[r2SCAN] Ca1 Nd3 Pt8 [R3m, #160]: mean atomic volume = 19.2 Å³ per atom
[r2SCAN] perovskite DyCoO3: mean atomic volume = 10.2 Å³ per atom; vs experiment: volume 10.35 Å³/atom (diffraction)
[r2SCAN] Lu2 O5 Zr1 [Pnma, #62]: mean atomic volume = 13.1 Å³ per atom
[HSE06] LiCrSi2O6 pyroxene [C2/c, #15]: mean atomic volume = 10.2 Å³ per atom; vs experiment: volume 10.15 Å³/atom (335 K, diffraction)
[r2SCAN] CaIrAl4Si2 [P4/mmm]: mean atomic volume = 17.9 Å³ per atom
[r2SCAN+rVV10] Ni2SbSe2 [P63/mmc]: mean atomic volume = 18.1 Å³ per atom
[r2SCAN] In1 Se1 Y2 [P63/mmc, #194]: mean atomic volume = 26.9 Å³ per atom
[r2SCAN] Co8 La1 P8 Pr3 [P4/mmm, #123]: mean atomic volume = 15.5 Å³ per atom
[r2SCAN] Hf1 N2 Ta1 [C2/m, #12], no spin: mean atomic volume = 11.2 Å³ per atom
[r2SCAN] Ga3 Ni2 [P-3m1, #164]: mean atomic volume = 13.6 Å³ per atom; vs experiment: volume 13.89 Å³/atom (diffraction)
[r2SCAN] C1 Ga1 Ta3 [Cmcm, #63]: mean atomic volume = 14.6 Å³ per atom
[r2SCAN] V5Sn [Cmmm]: mean atomic volume = 14.6 Å³ per atom
[r2SCAN] half-Heusler LiMgSb [F-43m]: mean atomic volume = 24.1 Å³ per atom
[r2SCAN+rVV10] Li3 Mg5 Pb1 Sb3 [R3m, #160]: mean atomic volume = 24.7 Å³ per atom
[r2SCAN+rVV10] Bi1 Mn1 Pd6 [P4/mmm, #123]: mean atomic volume = 15.8 Å³ per atom
[HSE06+D3] Ru1 Se36 W17 [Amm2, #38]: mean atomic volume = 18.9 Å³ per atom
[r2SCAN+rVV10] ZnC2O4 [P21/c]: mean atomic volume = 10.0 Å³ per atom
[r2SCAN+rVV10] Bi1 Co1 O3 [Pnma, #62]: mean atomic volume = 10.8 Å³ per atom
[r2SCAN] ScPd6Ga [Cmmm]: mean atomic volume = 15.2 Å³ per atom
[r2SCAN] GeSeS [I212121]: mean atomic volume = 26.3 Å³ per atom
[r2SCAN+rVV10] B1 Rb1 S2 [R-3c, #167]: mean atomic volume = 26.5 Å³ per atom; vs experiment: volume 26.48 Å³/atom (diffraction)
[r2SCAN] Al1 Mo1 Si1 [P3212, #153]: mean atomic volume = 14.2 Å³ per atom
[r2SCAN] GdO(NO3) [Aem2]: mean atomic volume = 12.8 Å³ per atom
[optB86b-vdW] Be1 La1 N1 [Cmcm, #63]: mean atomic volume = 16.2 Å³ per atom
[r2SCAN] HfNi4Au [F-43m]: mean atomic volume = 12.8 Å³ per atom
[vdW-DF3-opt2] Sn3TeS2 [P-3m1]: mean atomic volume = 26.8 Å³ per atom
[r2SCAN] Zr2CoCuSn2 [I-42d]: mean atomic volume = 19.4 Å³ per atom
[r2SCAN] Al7 N16 Ti8 Zr1 [P-1, #2]: mean atomic volume = 9.2 Å³ per atom
[r2SCAN+U] Cr7 Cu1 O48 Sb8 Sr16 [I4/m, #87]: mean atomic volume = 12.2 Å³ per atom
[r2SCAN] Cu2GeTe2Se [Cmc21]: mean atomic volume = 25.0 Å³ per atom
[r2SCAN] Th1 Zn11 [I41/amd, #141]: mean atomic volume = 15.6 Å³ per atom
[r2SCAN+rVV10] ordered Mg0.2Zn0.8S [I-4, #82]: mean atomic volume = 19.9 Å³ per atom